formula & space group & functional & volume per atom [Å³/atom] & experiment \\
\hline
nickel monoselenide & P4/nmm & PBE+D3(BJ) & 16.7 & NiSe (P63/mmc): volume = 15.51 Å³/atom (diffraction) \\
monoclinic LiYO2 & - & SevenNet-0 (machine-learned potential) & 13.4 & volume = 12.87 Å³/atom (diffraction) \\
niobium(IV) carbide & P63/mmc & PBEsol & 10.9 & NbC (Fm-3m): volume = 11.16 Å³/atom (diffraction) \\
europium indium cadmium antimonide EuInCdSb2 & P3m1 & MACE-MPA-0 (machine-learned potential) & 31.7 & - \\
Rh & Fm-3m & PBEsol & 13.6 & volume = 13.75 Å³/atom (diffraction) \\
SnGeSi8C10 & P1 & PET-MAD-S 1.6 (machine-learned potential) & 11.0 & - \\
indium gallium selenide InGaSe2 & Pm & PBE+D3(BJ) & 26.8 & - \\
hexagonal perovskite caesium magnesium chloride & - & PBE & 30.2 & - \\
InGa3Te4 & I422 & PBE & 29.6 & - \\
gallium scandium indium oxide Ga2ScInO6 & P1 & r2SCAN & 12.0 & - \\
Al1 B1 N2 & Pmc21 & MACE-MPA-0 (machine-learned potential) & 8.1 & - \\
Ge1 O4 Si1 & Cmmm & vdW-DF & 9.2 & - \\
Al2 As3 Ga1 In3 P3 & Cm & PET-OMAD-S (machine-learned potential) & 24.1 & - \\
NiAs-type chromium monoantimonide & - & SevenNet-0 (machine-learned potential) & 20.5 & volume = 19.88 Å³/atom (diffraction) \\
intermetallic Co2NiCu & I4/mmm & SevenNet-l3i5 (machine-learned potential) & 11.1 & - \\
dinickel germanide & P63/mmc & PET-OMat-S (machine-learned potential) & 11.8 & - \\
cadmium mercury sulfide Cd2HgS3 & Cmc21 & Stillinger-Weber (force field) & 24.9 & - \\
gallium bismuth oxide Ga3BiO7 & R3m & GFN1-xTB (tight binding) & 13.1 & - \\
tantalum digermanide & P6222 & vdW-DF-cx & 16.2 & volume = 15.79 Å³/atom (diffraction) \\
yttrium scandium aluminum nitride YScAl3N5 & Cm & PBEsol & 10.2 & - \\
zirconium molybdenum sulfide ZrMoS4 & Cm & PBE+D3(BJ) & 18.8 & - \\
Ge1 Hf1 N4 Si1 & Cc & PET-OMAD-S (machine-learned potential) & 11.4 & - \\
yttrium scandium indium nitride Y2ScInN4 & C2/m & r²SCAN+D3(BJ)-ATM & 13.2 & - \\
LiAlS2 & R3m & PBE & 20.3 & - \\